Calculated properties

We ran DFT (PBEsol) on InTaO₄ (Cmc2₁) and found that its cell volume per atom is 12.9 Å^3/atom. When InTaO4 (P2/c) is measured, the volume is 11.98 Å³/atom (diffraction).
We ran r2SCAN meta-GGA on ZrNiGe₄ (P4/mmm) (+2% biaxial strain in the (001) plane) and found that its cell volume per atom is 18.1 Å^3/atom.
We ran HSE06+D3 on C₁₀H₅ClSe₃ (P-1) and found that its cell volume per atom is 14.9 Å^3/atom.
When Al₃BAs₄ (Cm) is calculated with DFT (PBEsol) (remark: doubtful: two programs disagree under PBEsol), the cell volume per atom is 20.4 Å^3/atom.